Calculated properties

At the DFT-r2SCAN level, interstitial H in Lu₆Ni₃Zn₂ (I4/mmm) shows a binding energy for single-H insertion of 1.08 eV, a lattice volume expansion due to a single hydrogen interstitial of 1.2 Å³ and a H-induced change in net cell magnetic moment (one atom added) of -0.57 μB.

At the r2SCAN+rVV10 level, a (011̄3) slab of CsBiTe₂ (P3̄m1) shows a surface energy of 0.4 J/m^2.

According to DFT-r2SCAN, LiCu₂TaSe₄ (P4̄2m) has a total magnetic moment per atom of 0.0 μB per atom.

According to r2SCAN+rVV10, a (011̄5) slab of Mg₉Zn₂As₄Te₅ (R3̄m) (remark: may be polar) has a surface energy of 0.7 J/m^2.

According to DFT-r2SCAN, Ni12GaB5 (Immm) has a mass per unit volume of 8.33 g cm⁻³, a formation energy ΔEcp relative to the most competing phases of 39 meV atom⁻¹, an atomisation energy per atom of 5.25 eV atom⁻¹ and a DOS at EF of 0.44 per eV per atom.

At the DFT-r2SCAN level, a (001) slab of YPt₈Cu₄ (I4/mmm) shows a work function φ of 4.9 eV.

At the DFT-r2SCAN level, Na2W2O7 (Cmce) shows an atomic volume of 14 A^3/atom. Measurements on it find a volume of 14.36 Å³/atom (diffraction).

According to r2SCANh, Lu₁₅MgTi₇SbO₄₀ (P1) has a mass per unit volume of 7.03 g cm⁻³ and a formation energy ΔEcp relative to the most competing phases of 84 meV atom⁻¹.

According to DFT-r2SCAN, La₂SbN (P2₁/m) has a compression modulus of 62 GPa.

According to the study of a defect (r2SCAN+rVV10, against HSE06's band edges), interstitial H in Ge₃SiTe₄ (Pmn2₁) has an E_form (mid-gap Fermi level, growth conditions favoring the defect) of 1.29 eV.

At the DFT-r2SCAN level, Na₄NiGe₄O₆ (F4̄3m) shows a total magnetic moment per atom of 0.0 μB per atom.

According to DFT-r2SCAN, Ti₂AuGa₅ (P4/mmm) has a total magnetic moment per atom of 0.0 μB per atom.